Calculated properties

Q: What does MS1 give for CuAlTe₂ (Pm, monoclinic)?
A: The hole mass (harmonic mean over directions) is 0.333 m_e.

Task: estimate the GGA-PBEsol result for Ga4AlAsP4 (R3m).
Answer: volume 20.7 Å³ per atom

Q: What does LAK give for MgTi₂W (P4/mmm, tetragonal)?
A: The formation energy is 0.07 eV per atom.

Task: estimate the r2SCAN meta-GGA result for IrPtSn₄ (P4/mmm, tetragonal) ((001) biaxial strain, ε = +0.8%) (remark: without LO-TO splitting).
Answer: highest zone-center phonon frequency 191 cm⁻¹

Q: What does r2SCAN meta-GGA give for ZrNbN2 (P4/mmm) (remark: without LO-TO splitting)?
A: The highest zone-center phonon frequency is 516 cm⁻¹.

Q: What does r2SCAN meta-GGA give for YCoGe (P4/nmm, tetragonal)?
A: The volume is 18.0 Å³ per atom.

Task: estimate the r²SCAN+rVV10 result for C40 VSi2 (P6222).
Answer: formation energy -0.49 eV per atom
In experiments on VSi2 (P6222), the formation enthalpy is -122 kJ/mol (298 K, Knudsen effusion mass spectrometry).

Q: What does HISS give for CdY2Ag (P4/mmm) (+1.2% biaxial strain in the (001) plane)?
A: The lowest optical phonon at the zone centre (negative if imaginary) is 69.02 cm⁻¹.

Task: estimate the PET-OMat-S (machine-learned potential) result for SrSiO₃ (R-3, rhombohedral).
Answer: lowest optical phonon at the zone centre (negative if imaginary) 139.4 cm⁻¹

Q: What does PET-MAD-S 1.6 (machine-learned potential) give for Ba₂ZnWS₆ (Fm-3m, cubic)?
A: The bulk modulus is 74 GPa.

Q: What does HSE06 hybrid DFT give for Sn₆SiO₈ (F-43m, cubic)?
A: The volume is 18.6 Å³ per atom.
Experimentally, Sn6SiO8 (P63mc) has a volume of 18.77 Å³/atom (diffraction).

Task: estimate the GGA-PBEsol result for TiW₄ (R-3m, rhombohedral) (remark: without LO-TO splitting).
Answer: highest zone-center phonon frequency 293 cm⁻¹